Simulation summary

formula  space group  case  expt.  functional  volume per atom [Å3/atom]
CaPdF₄  #140  non-spin-polarized  -  r²SCAN+rVV10  13.2
Li5Al3Mo2O10  Cmc21  -  -  r²SCAN+U  8.8
VWB4  P6/mmm  -  -  r2SCAN meta-GGA  8.2
KFe2O4  C2/m  -  -  r²SCAN+U  13.8
La₄Al₅Si₃H₄  #25  -  -  r2SCAN meta-GGA  17.7
LiCaLaP2  Cmc21  -  -  r2SCAN meta-GGA  23.5
Cs2IrCl6  I4/mmm  -  -  r²SCAN+rVV10  28.8
CoO(OH)·H2O  P1  -  -  r²SCAN+rVV10  6.9
MnP2O6  I-42m  -  MnP2O6 (C2/c): volume = 12.59 Å³/atom (diffraction)  DFT (PBE)  20.9
MgAuScS₃  #160  -  -  r²SCAN+rVV10  21.1
PtPb₂  #140  -  -  r2SCAN meta-GGA  23.8
Tm₄Nb₂O₁₁  #2  -  -  DFT (PBE)  12.7
V₃Tc₂F₁₅  #8  -  -  r²SCAN+U  15.3
CaNb₃O₆  #182  -  -  DFT (PBEsol)  13.0
Be(H₂PO₂)(OH)  #24  -  -  DFT (PBE)  14.5
Li2CuO3  C2/m  -  -  r2SCAN meta-GGA  8.3
Sr₂CeO₄  #139  -  -  DFT (PBE)  18.0
LiBaInP₂  #26  -  -  DFT (PBE)  24.2
AgAuO₂  #14  -  -  r²SCANh  14.4
NaLiReAl  P4/nmm  no spin  -  r2SCAN meta-GGA  18.7
Ca2Cu4Si3P  P4mm  -  -  r2SCAN meta-GGA  15.8
Tl₂AgBSe₄  #7  -  -  DFT (PBEsol)  24.5
Na₂PbCdO₄  #12  -  -  r2SCAN meta-GGA  13.1
CsNiCl₃  #194  -  volume = 25.93 Å³/atom (100 K, diffraction)  r²SCAN+U  27.1